DFT (PBEsol) gives SnAu2Sb (P-6m2, no. 187) (remark: doubtful) a Fermi velocity averaged over the Fermi surface of 8.270 10⁵ m/s.
MS2 gives ZrSiC2 (Pmm2, no. 25) (remark: doubtful) a Fermi velocity averaged over the Fermi surface of 5.655 10⁵ m/s.
Measurements on unstrained Mn3Ge (Pm-3m) find an ordered moment of 0.87 μB (powder, for Mn, saturation magnetisation per Mn). DFT (r2SCAN) predicts that L12 Mn3Ge (+1.6% biaxial strain in (111), no Poisson relaxation) has a Fermi velocity averaged over the Fermi surface of 3.057 10⁵ m/s, a maximum spin magnetic moment on a single atom of 3.257 μ_B, an elastic strain energy of 6.427 meV per atom and a ⟨σ_∥⟩ (tension positive) of 4.274 GPa.
optB88-vdW gives TiNi2Pt (P4/mmm) (+3% biaxial strain in the (001) plane) a Fermi velocity averaged over the Fermi surface of 1.634 10⁵ m/s.
WC predicts that ZnCa (Cmcm, no. 63) (applied [100]–[010] shear of +3.6%) (remark: doubtful) has a Fermi velocity averaged over the Fermi surface of 4.532 10⁵ m/s.
GAM predicts that ZrZnPbAl (Pmmm) (-0.8% biaxial strain in the (001) plane) (remark: doubtful) has a Fermi velocity averaged over the Fermi surface of 5.857 10⁵ m/s.
DFT (LDA) gives CsCl-type AlIr (remark: doubtful) a Fermi velocity averaged over the Fermi surface of 3.624 10⁵ m/s.
AM05 predicts that TiAu2 (I4/mmm) (+1.5% biaxial strain in the (110) plane, other dimensions held) has a Fermi velocity averaged over the Fermi surface of 1.918 10⁵ m/s.
DFT (LDA) predicts that GaAu2Mg (Fm-3m, no. 225) (cell parameters taken from MgAu2Al) (remark: doubtful) has a Fermi velocity averaged over the Fermi surface of 10.70 10⁵ m/s.
DFT (r2SCAN) gives GaNaTe2 (R-3m, no. 166) (cell parameters taken from NaScTe2) a Fermi velocity averaged over the Fermi surface of 2.900 10⁵ m/s.
LDA (VWN) predicts that NbSe (P4/nmm, no. 129) (remark: doubtful) has a Fermi velocity averaged over the Fermi surface of 3.501 10⁵ m/s.
DFT (PBEsol) gives DyLi2Pb (Fm-3m) (on the lattice of DyPd2Pb) a Fermi velocity averaged over the Fermi surface of 0.777 10⁵ m/s, a spin polarization ratio near the Fermi energy of -83.91 %, a VRH shear modulus G of 33.25 GPa, an aggregate Young's modulus Y (VRH) of 79.99 GPa, an elastic stiffness coefficient c11 of 85.14 GPa and an elastic stiffness coefficient c12 of 24.75 GPa.
DFT (r2SCAN) gives PbBaAsCl (Pmm2, no. 25) (remark: doubtful) a Fermi velocity averaged over the Fermi surface of 3.264 10⁵ m/s.
hybrid DFT (HSE06) gives SnAuSb (F-43m, no. 216) a Fermi velocity averaged over the Fermi surface of 7.266 10⁵ m/s.
N12-SX predicts that BiSnAu (I4mm, no. 107) (remark: doubtful) has a Fermi velocity averaged over the Fermi surface of 10.84 10⁵ m/s.
PBEsol+SOC gives L12 SnNi3 (Pm-3m, no. 221) (-1% (001) biaxial strain) a Fermi velocity averaged over the Fermi surface of 1.479 10⁵ m/s.